Calculated properties

When GeBiGaS4 in I-4m2 (at 1.5 GPa) is calculated with LAK, the calculated bandgap energy is 0.0 eV.
When rhombohedral CrCl3 in R-3 is calculated with rVV10, the average volume per atom is 22 Å³ per atom. Experiment gives CrCl3 (P3212) a volume of 22.60 Å³/atom (diffraction).
We ran AM05 on LaYAl2O6 in I-42m and found that its electron effective mass is 0.64 mₑ.
When K5RbS6 in Amm2 (-4.5% biaxial strain in the (100) plane, other dimensions held) is calculated with r2SCAN+D4, the elastic strain energy is 22.86 meV atom⁻¹ and the avg. in-plane stress (+ = tension) is -2.912 GPa.
When a 2D sheet of Cr2I2ClBr3 (+1% biaxial strain in its plane) is calculated with SCAN (remark: doubtful), the electron affinity χ is 4.8 eV.
When a 2D sheet of Sn2S3Se is calculated with hybrid DFT (HSE06), the electron affinity χ is 5.1 eV.
When wurtzite BN (+1.5% biaxial strain in the (0001) plane, other dimensions held) is calculated with mBJ, the calculated bandgap energy is 6.8 eV. Experiment gives unstrained BN (hexagonal, P63/mmc) a band gap of 5.97 eV (single crystal).
We ran DFT (PBEsol) on NaI in Fm-3m and found that its average volume per atom is 33 Å³ per atom. As measured, it has a volume of 33.90 Å³/atom (diffraction).
We ran WC on a sheet of B2PN (-3% biaxial strain in its plane) and found that its lowest optical-branch frequency at the BZ center (negative for an imaginary mode) is -106.0 cm⁻¹.
We ran DFT (PBE) on MnP-type CrP (-4.5% biaxial strain in the (100) plane) and found that its a-axis lattice constant is 5.530 Å, its b-axis lattice constant is 2.925 Å, its c-axis length is 5.675 Å, its D_calc is 6.003 g cm⁻³, its average nearest-neighbor distance ⟨d_NN⟩ is 2.300 Å and its shortest center-to-vertex distance in the Cr coordination polyhedron is 2.300 Å. Experiment gives CrP (Pnma) a = 5.36, b = 3.11, c = 6.02 Å (on the paper's own axes). Experiment gives unstrained CrP (Pnma) a density of 5.49 g/cm³ (theoretical density).
We ran CHGNet 0.3.0 (machine-learned potential) on CdPbS2 in P4/mmm and found that its average volume per atom is 24 Å³ per atom.
We ran MACE-MPA-0 (machine-learned potential) on CuNi4Co3 in P3m1 and found that its lowest optical-branch frequency at the BZ center (negative for an imaginary mode) is 51.48 cm⁻¹.
We ran PET-OMAD-S (machine-learned potential) on hcp Cu (at 9 GPa) and found that its lowest optical-branch frequency at the BZ center (negative for an imaginary mode) is 114.9 cm⁻¹.
We ran MACE-MPA-0 (machine-learned potential) on zinc-blende ZnS (+1% uniaxial strain along [111]) and found that its elastic strain energy is 0.723 meV atom⁻¹ and its σ_uniaxial (tensile > 0) is 1.142 GPa.
When cubic PbTiO3 in Pm-3m (started as Pm-3m) is calculated with DFT (LDA), the K_0 is 207 GPa. Experiment gives PbTiO3 (tetragonal perovskite, P4mm) a bulk modulus of 85.7 GPa (X-ray diffraction).
When HfGeSi2O8 in P2 is calculated with DFT (PBEsol), the energy relative to the C222 ordering is -10.53 meV atom⁻¹.
When B2 AlFe (-1% biaxial strain in the (001) plane) is calculated with DFT (PBEsol), the net spin moment is 0.4 μB per atom.
We ran DFT (PBE) on SnCu3Ag3Sb in Pmm2 (+1% biaxial strain in the (001) plane) and found that its electronic DOS in a window of about ±0.2 eV centered on the Fermi energy is 0.216 states/eV per atom.
When AgNiSi4 in P4/mmm (-3% biaxial strain in the (001) plane, other dimensions held) is calculated with DFT (PBE), the electronic DOS in a window of about ±0.2 eV centered on the Fermi energy is 0.341 states/eV per atom.
We ran DFT (r2SCAN) on a 2D sheet of PbI2 and found that its valence band maximum below the vacuum level is 6.7 eV.
When AlNiF5 in C2/m (+0.8% biaxial strain in the (001) plane) is calculated with DFT (PBEsol), the a-axis lattice constant is 7.105 Å, the b-axis lattice constant is 7.369 Å, the c-axis length is 3.528 Å, the D_calc is 3.742 g cm⁻³, the average nearest-neighbor distance ⟨d_NN⟩ is 1.815 Å and the shortest center-to-vertex distance in the Al coordination polyhedron is 1.764 Å.
When GeSi3O8 in C2/m (+1% biaxial strain in the (100) plane, other dimensions held) is calculated with SCAN, the calculated bandgap energy is 4.3 eV.
When SiTe2 in Ibam is calculated with PET-MAD-S 1.6+D3(BJ) (machine-learned potential), the lowest optical-branch frequency at the BZ center (negative for an imaginary mode) is 38.32 cm⁻¹.
When C1b PtMnSb is calculated with DFT (PBEsol), the average volume per atom is 20 Å³ per atom. As measured, it has a volume of 19.86 Å³/atom (diffraction).
We ran DFT (PBEsol) on GeHf5N8 in F-43m and found that its formation energy per atom is -1.5 eV/atom.
We ran PET-OMAD-S (machine-learned potential) on LiBSe2 in P3m1 and found that its formation energy per atom is -0.3 eV/atom.
When CdAs in Pbca (-0.8% biaxial strain in the (001) plane) is calculated with PW91, the calculated E_g^dir is 0.469 eV.
We ran MACE-MPA-0+D3(BJ) (machine-learned potential) on AgAl5Se8 in F-43m and found that its K_0 is 77 GPa.
When Co2HfV2 in I4/mmm is calculated with MACE-MPA-0 (machine-learned potential) (remark: without LO-TO splitting), the ω_max(Γ) is 253 cm⁻¹.
When Se in C2/m (at 4.5 GPa) is calculated with DFT (PBEsol), the a-axis lattice constant is 6.488 Å, the b-axis lattice constant is 3.697 Å, the c-axis length is 5.153 Å, the D_calc is 6.367 g cm⁻³, the average nearest-neighbor distance ⟨d_NN⟩ is 2.644 Å and the shortest distance between selenium and a neighbouring atom is 2.633 Å. In the lab, Se (hexagonal chains, P3121) at ambient pressure shows a density of 4.81 g/cm³ (298 K).
We ran DFT (PBEsol) on Ir4TiZr in F-43m and found that its formation energy per atom is -0.5 eV/atom.
We ran PET-OMat-S (machine-learned potential) on Zr2LiS4 in C2/m (-3.6% biaxial strain in the (100) plane) and found that its average volume per atom is 20 Å³ per atom.